1. Mn₃NiSi₄ in R3: r2SCAN meta-GGA volume per atom 11.4 Å3/atom
2. ordered CeSb₀.₅As₀.₅ in R3̄m: r2SCAN+rVV10 volume per atom 30.6 Å3/atom
3. MoCl₃ (molybdenum trichloride) in P3̄1c: r2SCAN+U+rVV10 density 3.46 g/cc, energy relative to competing phases -314 meV/atom [observed: MoCl3 (phase not stated): density 3.74 g/cm³]
4. Li₄Ag₂F₁₁ in Cm: r2SCAN meta-GGA volume per atom 11.9 Å3/atom
5. FeGaF₆ in Fm3̄m: r2SCAN meta-GGA total magnetic moment per atom 0.00 μB/atom
6. sulvanite-type copper tantalum telluride, start: r²SCAN: GW (G0W0@r2SCAN) calculated energy gap 1.80 eV
7. RbLu(SeO₄)₂ in P3̄m1: r2SCAN meta-GGA volume per atom 18.2 Å3/atom
8. Cs₅AuTe₂ in Cmcm: DFT (PBE) volume per atom 77.8 Å3/atom
9. PaNH₂ in Fm3̄m: r2SCAN meta-GGA volume per atom 8.7 Å3/atom
10. double perovskite strontium nickel molybdate in I4/m: r2SCAN+rVV10 calculated energy gap 1.78 eV [observed: Sr2NiMoO6 (I4/m): band gap 2.1 eV (nanostructure, optical absorption)]
11. paraelectric tin thiohypodiphosphate: r2SCAN+rVV10 heat of formation -0.37 eV per atom
12. SrMnO₃ (strontium manganite) in Pm3̄m: r2SCAN+U fit to orders, Monte Carlo Néel temperature from energy mapping 159 K [observed: Néel temperature 240 K (cubic perovskite, G-type, approximate)]
13. Zr₂ZnGa₆ in Pmmm, spin-unpolarized: DFT (PBE) density 6.98 g/cc, cohesive energy 3.66 eV per atom, electronic density of states at the Fermi level N(E_F) 0.36 per eV per atom
14. K2SrSnI6 in P2/m: r2SCAN meta-GGA volume per atom 53.8 Å3/atom
15. Li₃PSe₄ (lithium tetraselenophosphate) in I4̄2m: HSEsol calculated energy gap 2.98 eV
16. SrNi₃P₃ in Pm3̄n: r2SCAN meta-GGA total magnetic moment per atom 0.00 μB/atom
17. YBi2O4Cl in P4/mmm: r2SCANh volume per atom 16.6 Å3/atom [observed: volume 16.46 Å³/atom (diffraction)]
18. WFeP₂ in P2₁/m: r2SCAN meta-GGA calculated energy gap 0.00 eV
19. IrI2Cl in C2/m: r2SCAN+rVV10 total magnetic moment per atom 0.00 μB/atom
20. LiTbO₂ in C2/m: r2SCAN meta-GGA density 6.31 g/cc, energy relative to competing phases 58 meV/atom
21. CdMnS₂ in P3m1: r2SCAN meta-GGA magnetisation μ₀M with spins free to rotate 0.00 T, net magnetic moment per magnetic atom with unconstrained spin directions 0.00 Bohr magnetons
22. Tl2AgBSe4 in P-1: r2SCAN+rVV10 heat of formation -0.25 eV per atom
23. BaAg₂SiTe₄ in I4̄2m: r2SCAN+rVV10 volume per atom 31.5 Å3/atom
24. NiAl₃ (nickel trialuminide) in Cmcm: r2SCAN meta-GGA volume per atom 14.4 Å3/atom
25. Ra3AsAt3 in Pmmm: r2SCAN meta-GGA volume per atom 52.9 Å3/atom
26. K₁₀Cu₃O₇ in P1: r2SCAN meta-GGA density 2.67 g/cc, energy relative to competing phases 63 meV/atom, cohesive energy 3.13 eV per atom
27. LiMn2CuP2 in P-4m2: HSE06 hybrid DFT calculated energy gap 1.19 eV
28. Eu₃BN₂Cl₃ in C2: r2SCAN+U, with Eu²⁺ and U = 5 eV r2SCAN+U band gap including 4f electrons 1.88 eV
29. CuBr (copper(I) bromide) in Fm3̄m: HSEsol total magnetic moment per atom 0.00 μB/atom
30. EuGa₂H₈ in C2/m: r2SCAN meta-GGA maximum local magnetic moment 6.73 Bohr magnetons, volume magnetization μ_0M 0.60 T, energetic preference for ferromagnetism over the lowest-lying alternative ordering 2 meV per magnetic atom
31. La2MgBeO5 in Imma: r2SCAN meta-GGA density 5.99 g/cc, energy relative to competing phases 46 meV/atom, cohesive energy 6.39 eV per atom
32. ScVB₄ in Cmmm: DFT (PBE) heat of formation -0.75 eV per atom